SevenNet-0 (machine-learned potential) predicts that ordered Hf$_{0.5}$Zr$_{0.5}$Al$_{3}$ (Cmcm) has a K$_{0}$ of 102 GPa.
GGA-PBEsol predicts that PtPdSi (P-62m) has a K$_{0}$ of 224 GPa.
MACE-MPA-0 (machine-learned potential) predicts that Na2K2HCl3 (I4/mmm) has a K$_{0}$ of 17 GPa.
GGA-PBE gives CuAu-ordered Ga2SbAs (P-4m2) a K$_{0}$ of 51 GPa.
SevenNet-0 (machine-learned potential) gives MgCd2Zn3O6 (C2) a K$_{0}$ of 115 GPa.
MACE-MPA-0 (machine-learned potential) gives ordered InP$_{0.5}$Sb$_{0.5}$ (R$\bar{3}$m) a K$_{0}$ of 55 GPa.
GGA-PBEsol gives germanium (Ge) a K$_{0}$ of 68 GPa. Measurements on it find a bulk modulus of 76 GPa (isotropic aggregate from single-crystal data).
PET-OMAD-S (machine-learned potential) predicts that Mg$_{4}$Ge$_{2}$SnSiN$_{8}$ (P1) has a K$_{0}$ of 147 GPa.
Stillinger-Weber (force field) gives HgCdSSe (P3m1) a K$_{0}$ of 57 GPa.
SevenNet-l3i5+D3(BJ) (machine-learned potential) gives Rb4Ca3CdCl12 (Im-3m) a K$_{0}$ of 28 GPa.
MACE-MPA-0 (machine-learned potential) gives NbTaNa$_{2}$O$_{6}$ (P4/m) a K$_{0}$ of 132 GPa.
PET-OMat-S (machine-learned potential) predicts that CoIrSi$_{2}$ (P2$_{1}$) has a K$_{0}$ of 234 GPa.
PET-OMat-S (machine-learned potential) gives Au$_{2}$AgRb$_{3}$C$_{6}$N$_{6}$ (P$\bar{1}$) a K$_{0}$ of 10 GPa.
GGA-PBEsol gives ordered ZnTe$_{0.75}$Se$_{0.25}$ (P$\bar{4}$3m) a K$_{0}$ of 53 GPa.
MACE-MPA-0 (machine-learned potential) gives NiCoB (Ima2) a K$_{0}$ of 246 GPa.
GGA-PBEsol predicts that ordered Zr$_{0.5}$Ti$_{0.5}$O$_{2}$ (Pmc2$_{1}$) has a K$_{0}$ of 42 GPa. When Zr0.5Ti0.5O2 (columbite-type (alpha-PbO2), disordered cations, Pbcn) is measured, the bulk modulus is 144 GPa (ceramic, 300 K, high-pressure x-ray diffraction).